Calculations on In4HgSeTe2 in P2/m with hybrid DFT (HSE06) (remark: doubtful: it includes the strain energy of another functional's geometry) yield a formation energy from the elements of -0.29 eV/atom.
With PBEsol+D3, we obtain for Na2K2PoTe in #99 (1 + 1 superlattice) a formation energy from the elements of -0.99 eV/atom.
Calculations on Ru4HgCdP2 in #38 (1 + 1 superlattice) with DFT (r2SCAN) yield a formation energy from the elements of -0.26 eV/atom.
Calculations on CaSrRb2P2 in #115 with BEEF-vdW yield a formation energy from the elements of -0.77 eV/atom.
In experiments on HfRh (Pm-3m), the formation enthalpy is -0.9929 eV/atom (experimental value quoted from Topor and Kleppa). With hybrid DFT (HSE06), we obtain for HfRh in Pm-3m (remark: doubtful: it includes the strain energy of another functional's geometry) a formation energy from the elements of -1.02 eV/atom.
With DFT (PBEsol), we obtain for Y3GaC in Pm-3m a formation energy from the elements of -0.52 eV/atom.
Calculations on Pd4Ag2AlGa in Pmmm (1 + 1 superlattice) with r2SCAN+D3(BJ)-ATM yield a formation energy from the elements of -0.55 eV/atom.
Measurements on ScN (Fm-3m) find a formation enthalpy of -67.5 kcal/mol, or -1.46 eV/atom. Calculations on rock-salt scandium mononitride with WC yield a formation energy from the elements of -2.11 eV/atom.
With MACE-MPA-0 (machine-learned potential), we obtain for Mo6NbTa in #123 (1 + 1 superlattice) a formation energy from the elements of -0.09 eV/atom.
With MS2, we obtain for Ti4PtRh2 in #166 (remark: doubtful: it includes the strain energy of another functional's geometry) a formation energy from the elements of -0.59 eV/atom.
With PET-OMat-S (machine-learned potential), we obtain for AlCo2Ta in #225 a formation energy from the elements of -0.47 eV/atom.
With DFT-LDA, we obtain for InCuPt2 in #139 (remark: doubtful: it includes the strain energy of another functional's geometry) a formation energy from the elements of -0.36 eV/atom.